FrRbSe4 in C2/m by SG4 => volume 33.3 Å³/atom
LaCu2Ga3 in P6/mmm, (10-10)-plane biaxial strain: -1.6% by HISS => volume 17.2 Å³/atom
Sc3InN4 in Cmmm by r2SCAN+rVV10 => volume 11.7 Å³/atom
HfTiSn2C4 in P3m1 by MS0 => volume 15.4 Å³/atom
RbKMgH4 in I4mm, pressurized to 5 GPa by PET-OMAD-S (machine-learned potential) => volume 13.7 Å³/atom
HfTiAu2 in P4mm, (001)-plane biaxial strain: -0.75% by DFT (r2SCAN) => volume 18.0 Å³/atom
Ag2ZnPbS4 in I-4, -1.5% biaxial strain in the (001) plane by DFT (r2SCAN) => volume 23.5 Å³/atom
BaAs in P-6m2 by DFT-LDA => volume 34.0 Å³/atom
Ge2STe in Cm, (001)-plane biaxial strain: +1% by DFT (PBEsol) => volume 23.0 Å³/atom
Zr3GeO8 in Pmmm by DFT (r2SCAN) => volume 12.1 Å³/atom [measured: Zr3GeO8 (I-42m): volume = 10.91 Å³/atom (diffraction)]
BaMg2AuAg in Fmm2 by DFT-LDA => volume 24.1 Å³/atom
Ce2Fe3CoP4 in C222 by MACE-MPA-0 (machine-learned potential) => volume 14.6 Å³/atom
KTlTe2 in I4/mcm by DFT-LDA => volume 32.3 Å³/atom
Mg2La2Pd in I4/mmm by PET-MAD-S 1.6 (machine-learned potential) => volume 26.7 Å³/atom
Mo3N2 in R-3m by DFT-LDA => volume 10.9 Å³/atom
InGa3SbAs3 in Pm by MACE-MPA-0+D3(BJ) (machine-learned potential) => volume 25.8 Å³/atom